Computed values

[r²SCAN] cubic Sc4NiZn in F-43m: E_form = -0.31 eV per atom
[r2SCAN+U] tetragonal TlFeO2 in P42/mnm: E_form = -1.26 eV per atom
[r²SCAN] rhombohedral Y2Cu2S3 in R-3m: theoretical band gap = 0.00 eV
[r²SCAN] Cu3Ta7O19 in P63/m: E_form = -2.67 eV per atom
[r2SCAN+U] tetragonal NaLaCr2O4 in P4/mmm: E_form = -2.44 eV per atom
[r2SCAN+rVV10] triclinic Sc3Se5 in P-1: net magnetic moment μ = 0.00 μ_B/atom
[the RPA on a reaction (on r2SCAN's orbitals)] tetragonal Ni3Pd5 in P4/mmm: energy to give off solid Ni by the RPA = -0.04 eV per Ni atom
[r2SCAN+U+rVV10] monoclinic Sn2VO5 in Cc (remark: the magnetic order is undecided): net magnetic moment μ = 0.36 μ_B/atom
[r2SCAN+rVV10] trigonal PtO2(NO2)(NO3) in P-3: ρ = 4.70 g/cc, formation energy ΔE_cp relative to the most competing phases = 55 meV per atom, cohesion energy = 3.86 eV per atom
[r2SCAN+rVV10] tetragonal ZnTi2GeS6 in I41/amd: net magnetic moment μ = 0.00 μ_B/atom
[r²SCAN] orthorhombic Al3OF7 in Cmcm: bulk modulus = 95 GPa
[r2SCAN+rVV10] monoclinic Co2GeTe5 in P21/c: V/N = 22.2 Å³ per atom
[r2SCAN+rVV10] orthorhombic Sr2PbTe3 in Immm: bulk modulus = 39 GPa
[r²SCAN] B6P in R-3m, (02-21) surface (remark: may be polar): specific surface energy = 3.03 J/m2
[HSE] BiPaS4 in Pmc21: theoretical smallest valence-to-conduction band separation at the same k-point = 1.47 eV
[r²SCAN] monoclinic hafnium(IV) oxide (HfO2) in C2/m: V/N = 14.5 Å³ per atom [experiment: HfO2 (P21/c): volume = 11.53 Å³/atom (diffraction)]
[r²SCAN] monoclinic FrDy2AlO5 in P21/c: ρ = 6.91 g/cc, formation energy ΔE_cp relative to the most competing phases = 63 meV per atom
[r²SCAN] trigonal Be3SiB2 in P31: modulus of rigidity = 190 GPa, Young's modulus (Y) = 410 GPa
[r²SCAN] orthorhombic Hf2ZrWN6 in Pmm2: net magnetic moment μ = 0.00 μ_B/atom
[r²SCAN] SrCaTiGeO6 in Pc: V/N = 11.1 Å³ per atom
[r²SCAN] tetragonal GeMo2N4 in I-4m2: ρ = 7.06 g/cc, formation energy ΔE_cp relative to the most competing phases = 87 meV per atom, cohesion energy = 5.24 eV per atom, total DOS at the Fermi energy = 0.38 per eV per atom
[r²SCAN] orthorhombic Nb2V5MnSiB4 in Imm2, spin-restricted: ρ = 6.48 g/cc, cohesion energy = 5.84 eV per atom, total DOS at the Fermi energy = 0.701 per eV per atom
[r2SCAN+U] monoclinic TlCoF5 in C2/c: bulk modulus = 75 GPa
[r²SCAN] trigonal Ag3ZnO2 in P31m: ρ = 8.08 g/cc, formation energy ΔE_cp relative to the most competing phases = 35 meV per atom, cohesion energy = 3.22 eV per atom, total DOS at the Fermi energy = 0.10 per eV per atom
[derived from the RPA on formation and cohesion (on r2SCAN's orbitals)] 2H-YCuO2: random-phase approximation (RPA) formation energy E_f normalized per O atom = -5.31 eV
[r²SCAN] V7Mn8Si in R-3m: V/N = 13.1 Å³ per atom
[r2SCAN+U+rVV10] tetragonal VSeF2 in I4/mmm: E_form = -2.22 eV per atom
[r2SCAN+U] orthorhombic Cr5O12 in Pbcn: theoretical smallest valence-to-conduction band separation at the same k-point = 1.87 eV
[r2SCAN+rVV10] Bi2TeS2 in Pnma: ρ = 7.04 g/cc, cohesion energy = 3.12 eV per atom
[r²SCAN] orthorhombic VCrGaN in Pnma: modulus of rigidity = 113 GPa, Young's modulus (Y) = 273 GPa
[r²SCAN] monoclinic NbMo3Fe4Si3P in Pm: net magnetic moment μ = 0.03 μ_B/atom
[r²SCAN] tetragonal Sr2NbO4 in I4/mmm: net magnetic moment μ = 0.00 μ_B/atom